Computed values

Calculations on Ga3W2 [P-1, triclinic] with DFT (PBEsol) (remark: doubtful: it relaxed to a cell whose proportions differ from the given one's by over 8%) yield an average volume per atom of 15 Å3/atom.

With DFT (r2SCAN), we obtain for Ag2SrSiTe4 [I222, orthorhombic] an average volume per atom of 31 Å3/atom.

With DFT (PBEsol), we obtain for Pt5TiP [P4/mmm, tetragonal] (+1% biaxial strain in the (001) plane) an average volume per atom of 15 Å3/atom.

Calculations on CrSrPO2 [P4/mmm, tetragonal] (at 4 GPa) with DFT (r2SCAN) yield an average volume per atom of 14 Å3/atom.

Calculations on YAuO2 [P63/mmc] with MACE-MPA-0 (machine-learned potential) yield an average volume per atom of 17 Å3/atom.

With rev-vdW-DF2, we obtain for GeBiSe3 [R-3, rhombohedral] an average volume per atom of 28 Å3/atom.

With DFT (r2SCAN), we obtain for Cr3WNb4N4 [Amm2, orthorhombic] (+1% uniaxial strain along [100]) an average volume per atom of 12 Å3/atom.

With DFT (r2SCAN), we obtain for PtRhScMg [P-42m, tetragonal] an average volume per atom of 16 Å3/atom.

With PET-OMat-S (machine-learned potential), we obtain for RuCo2Ni [Cm] an average volume per atom of 12 Å3/atom.

With PET-OMat-S+D3(BJ) (machine-learned potential), we obtain for C51H33Cl3O4S4 [P1, triclinic] (at 2 GPa) an average volume per atom of 10 Å3/atom. In the lab, C51H33Cl3O4S4 (P1) at ambient pressure shows a volume of 11.00 Å³/atom (150 K, diffraction).

With DFT (PBEsol), we obtain for Bi2Lu2Cs2S [I4/mmm, tetragonal] an average volume per atom of 36 Å3/atom.

Calculations on Mg3Zn2S2Te3 [Imm2] with BEEF-vdW yield an average volume per atom of 28 Å3/atom.

Calculations on La3MnFeSb3O14 [R-3m] with DFT (r2SCAN) yield an average volume per atom of 13 Å3/atom.

With DFT (PBEsol), we obtain for ZrPb [I41/amd] an average volume per atom of 23 Å3/atom.

Calculations on GaIn3Ni8Fe4 [Pm-3m, cubic] with MACE-MPA-0 (machine-learned potential) yield an average volume per atom of 13 Å3/atom.

Calculations on Al5AgNi [R3m, rhombohedral] with DFT (r2SCAN) yield an average volume per atom of 15 Å3/atom.

With r²SCAN+rVV10, we obtain for MnSn2Se3S3 [Cm, monoclinic] (+1.5% biaxial strain in the (001) plane) an average volume per atom of 24 Å3/atom.

With DFT (r2SCAN), we obtain for In5Ga3N8 [C222] an average volume per atom of 12 Å3/atom.

With DFT-LDA, we obtain for ZrPdCuIn [F-43m] an average volume per atom of 16 Å3/atom.

Calculations on InCdZn2Ca2Ba [R3m, rhombohedral] with PET-OMAD-S (machine-learned potential) yield an average volume per atom of 29 Å3/atom.

Calculations on Pt6MnCr [P4/mmm, tetragonal] with DFT (PBEsol) yield an average volume per atom of 14 Å3/atom.

With hybrid DFT (HSE06), we obtain for Ca4N2ClI [R-3m, rhombohedral] an average volume per atom of 21 Å3/atom.

With DFT (r2SCAN), we obtain for Ga3Zn3Hf [R-3m, rhombohedral] (-0.5% biaxial strain in the (0001) plane) an average volume per atom of 18 Å3/atom.

Calculations on Ba3Ti2MnO9 [P63/mmc] with PBE+U yield an average volume per atom of 13 Å3/atom.

With DFT (r2SCAN), we obtain for W2Nb5 [I4/mmm, tetragonal] an average volume per atom of 17 Å3/atom.

Calculations on Zr2Ir [I4/mcm] with PET-OMAD-S (machine-learned potential) yield an average volume per atom of 20 Å3/atom.

Calculations on Ge2Si3C7 [Amm2, orthorhombic] with optPBE-vdW yield an average volume per atom of 14 Å3/atom.

With r²SCAN+D3(BJ), we obtain for VHf3S2Se6 [P3m1, trigonal] an average volume per atom of 23 Å3/atom.

With MACE-MPA-0 (machine-learned potential), we obtain for Sr3Ru2O7 [I4/mmm] (-1% biaxial strain in the (110) plane) an average volume per atom of 13 Å3/atom. Measurements on unstrained Sr3Ru2O7 (I4/mmm) find a volume of 12.96 Å³/atom (diffraction).

With DFT (r2SCAN), we obtain for Hf3VFe8 [R3m] (remark: doubtful) an average volume per atom of 14 Å3/atom.

Calculations on RhNiCo2W2 [C2, monoclinic] with r²SCAN+SOC yield an average volume per atom of 13 Å3/atom.

With rVV10, we obtain for In4Se5S3 [Cm] (Cm order with 52% unlike pairs) an average volume per atom of 26 Å3/atom.